Crystal	Symmetry	System	Theory	Remark	Result	measured
CuAl2-type Ta2Ni	I4/mcm	+2% biaxial strain in the (100) plane	r2SCAN meta-GGA	-	volume 16 Å³/atom	unstrained Ta2Ni (I4/mcm): volume = 15.69 Å³/atom (diffraction)
HfNbTiN3	P312	-	r2SCAN+rVV10	-	heat of formation -1.5 eV/atom	-
In3P2Sb	#44	fixed In3P2As cell	HSE06 hybrid DFT	-	computed band gap Eg 1.0 eV	-
La2Sc3P4As	#44	+2.4% equibiaxial strain in (010)	DFT (PBEsol)	-	DOS within ~0.2 eV of EF 0.133 states/eV per atom; strain energy 15.50 meV per atom; avg. in-plane stress (+ = tension) 4.441 GPa	-
La2TiO5	#63	-	PET-OMat-S (machine-learned potential)	without LO-TO splitting	ω_max(Γ) 667 cm^-1	-
InHgBi2Sb2	Pm	-	r2SCAN meta-GGA	without LO-TO splitting	ω_max(Γ) 121 cm^-1	-
ScGa2Zr3N6	#12	-	DFT (PBEsol)	-	DOS within ~0.4 eV of EF 0.261 states/eV per atom; GH 123.5 GPa; E_Hill 311.6 GPa; highest zone-center phonon frequency of the computed cell 595.6 cm^-1; excess enthalpy over a mechanical mixture of P4/mmm ScZrN2 and P4/mmm GaZrN2 20.71 meV per atom; νH 0.262	-
GdTeCl	P4/nmm	-	WC	-	maximum spin magnetic moment on a single atom 6.929 Bohr magnetons	-
bromine trifluoride	#36	-	PBEsol+D3	-	computed band gap Eg 1.7 eV	-
Cd2Sn3O8	#12	3 GPa	r2SCAN meta-GGA	-	softest optical mode frequency at q = 0 (negative if unstable) 102.7 cm^-1; ⟨ε∞⟩ 3.955; n_avg (long-wavelength limit, mean over directions) 1.989	-
HfV3C4	#221	-	PET-OMAD-S (machine-learned potential)	-	softest optical mode frequency at q = 0 (negative if unstable) 155.7 cm^-1	-
M-YTaO4	C2/c	+3% uniaxial strain along [100], other dimensions held	r2SCAN+SOC	-	strain energy 8.838 meV per atom; uniaxial stress (tension positive) 7.225 GPa	-
CdZn3SiO6	R3m	-	r2SCAN meta-GGA	-	heat of formation -1.5 eV/atom	-
thortveitite-type scandium disilicate	-	-	r2SCAN+rVV10	-	computed band gap Eg 5.0 eV	-
Zr4C2SbS	#187	-	SevenNet-0 (machine-learned potential)	-	second-order elastic constant C44 61.35 GPa; νH 0.315; vL (polycrystal) 5.518 km s⁻¹; speed of sound (shear waves, polycrystal) 2.866 km s⁻¹; ΘD (elastic) 371.3 K	-
Sn3Te2Se	#164	-	PET-OMat-S (machine-learned potential)	without LO-TO splitting	ω_max(Γ) 138 cm^-1	-